Calculated properties

We ran DFT-HSE06 on Cd3ZnSTe3 in R3m, No. 160 (biaxial ε∥ = +1.5%, (11-20) plane) and found that its a-axis length is 4.480 angstrom, its cell parameter along the c axis is 44.38 angstrom, its calculated density is 5.352 g/cm³, its average nearest-neighbor distance is 2.681 angstrom, its shortest S–X distance (X in the first shell) is 2.561 angstrom and its d_max from S to its first coordination shell is 2.690 angstrom.
We ran PBE0-1/3 on ZrGe2C3 in Imm2 and found that its calculated electronic band gap is 2.77 eV.
When Pd4AuCu in P4/mmm is calculated with PET-MAD-S 1.6 (machine-learned potential), the bulk modulus B0 is 160 GPa.
We ran HLE17 on L12 MnPt3 in Pm-3m (+1.6% biaxial strain in the (110) plane, other dimensions held) and found that its magnetic moment per atom is 1.25 μB per atom. When unstrained MnPt3 (Cu3Au type, Pm-3m) is measured, the saturation moment per atom is 1.01 μB (0 K, ordered state).
We ran DFT-HSE06 on Ag2Zn2AlGaTe6 in P1, No. 1 (at a pressure of 3 GPa) and found that its calculated minimum direct energy gap is 1.325 eV.
We ran DFT-PBEsol on CsScSeTe in R3m, No. 160 (remark: without LO-TO splitting) and found that its highest Γ-point phonon frequency is 250 cm^-1.
We ran PBEsol+D3(BJ) on CsNaZnO2 in C2/c, No. 15 and found that its ΔHf is -1.56 eV/atom.
When ordered K0.25Na1.75Se in P-43m, No. 215 is calculated with DFT-PBEsol, the ΔHf is -1.03 eV/atom.
When ZnYScAl in F-43m, No. 216 is calculated with DFT (LDA), the calculated electronic band gap is 0.00 eV.
We ran DFT (LDA) on MgTaCu2 in P4/mmm, No. 123 and found that its average volume per atom is 14.3 Å³/atom.
When Hf2SnPtSe8 in P2/m, No. 10 is calculated with r2SCAN+D3(BJ), the density of states within about 0.4 eV of the Fermi energy is 0.223 states/eV per atom.
When CoSiN2 in P63/mmc (on the lattice of CoCN2) is calculated with PBEsol+DMFT, the calculated electronic band gap is 0.00 eV.
When V2CuGa in P4/mmm, No. 123 is calculated with DFT-HSE06, the ΔHf is -0.16 eV/atom.
We ran DFT-PBEsol on η-AuSn4 in Ccce, No. 68 (under uniaxial strain of +0.8% in the [001] direction) and found that its lowest zone-centre optic mode frequency (negative when imaginary) is 30.53 cm^-1.
We ran DFT (LDA) on Mg3N2 in R-3c, No. 167 and found that its calculated electronic band gap is 1.35 eV. Experiment gives Mg3N2 (Ia-3) a band gap of 2.8 eV.
We ran GAM on La3SbBiAs in C2/c, No. 15 (at a pressure of 1.5 GPa) and found that its average volume per atom is 34.5 Å³/atom.
When Pb3S2Cl2 in C2/m, No. 12 is calculated with DFT-PBEsol, the directionally averaged hole effective mass (harmonic mean) is 0.346 m₀, the G_Hill is 8.23 GPa, the polycrystalline Young's modulus (Hill) is 21.91 GPa, the highest zone-center phonon frequency of the computed cell is 240.0 cm^-1, the VRH Poisson's ratio is 0.331 and the longitudinal wave velocity of the polycrystalline aggregate is 2.370 km/s.
We ran GFN1-xTB (tight binding) on PbSi5C6 in C222 and found that its average volume per atom is 12.0 Å³/atom.
We ran DFT-PBEsol on Sr2Au2MgO2Se2 in I4/mmm, No. 139 and found that its ΔHf is -1.59 eV/atom.
We ran DFT-PBEsol on Cs3VO4 in Imm2, No. 44 (remark: doubtful) and found that its directionally averaged hole effective mass (harmonic mean) is 3.974 m₀.
We ran DFT-PBEsol on Cu2HgSnSe2Te2 in Fmm2, No. 42 (+1% [010] uniaxial strain, lateral dimensions fixed) and found that its lowest zone-centre optic mode frequency (negative when imaginary) is 33.69 cm^-1.
When Zn6HfO8 in Fm-3m, No. 225 is calculated with r2SCAN+D3(BJ), the me* is 0.24 m₀.
We ran r2SCAN+D4 on CuSO4 in I-4, No. 82 and found that its average volume per atom is 12.3 Å³/atom. Experimentally, CuSO4 (Pnma) has a volume of 11.36 Å³/atom (diffraction).
We ran GW (G0W0@HSE06) on rutile GeO2 in P4_2/mnm, No. 136 (under uniaxial strain of -2% in the [001] direction) and found that its calculated minimum direct energy gap is 5.033 eV. When unstrained GeO2 (rutile, P42/mnm) is measured, the band gap is 4.68 eV.
When CaPbS2 in C2/m, No. 12 is calculated with DFT-PBEsol, the lowest zone-centre optic mode frequency (negative when imaginary) is 45.00 cm^-1, the orientationally averaged electronic relative permittivity εr,∞ is 8.188, the Tr(κL)/3 at room temperature is 2.499 W/mK, the average κL at room temperature (isotopically pure) is 2.505 W/mK and the orientationally averaged refractive index in the long-wavelength limit is 2.861.
We ran r2SCAN+D3(BJ)-ATM on BeZn3O4 in I-42m, No. 121 (at a pressure of 7.5 GPa) and found that its average volume per atom is 9.8 Å³/atom.
We ran PET-OMat-S (machine-learned potential) on GaSn2 in C2/m, No. 12 and found that its ΔHf is 0.06 eV/atom.
We ran WC on CoS in F-43m, No. 216 and found that its average volume per atom is 14.7 Å³/atom. In the lab, CoS (P63/mmc) shows a volume of 12.66 Å³/atom (diffraction).
When Na2CaSiSe4 in I-42m, No. 121 is calculated with DFT-PBEsol, the calculated minimum direct energy gap is 1.992 eV.
We ran DFT (LDA) on Li2MgCdN2 in R3m, No. 160 and found that its calculated minimum direct energy gap is 0.479 eV.
We ran DFT-HSE06 on AgInTe2 in I-42d (at 1 GPa) and found that its average volume per atom is 33.4 Å³/atom. When AgInTe2 (I-42d) at ambient pressure is measured, the volume is 33.02 Å³/atom (diffraction).
We ran PBE0 on Ba2CaF6 in Immm, No. 71 (at the lattice parameters of Ba2PbF6) and found that its calculated minimum direct energy gap is 9.161 eV.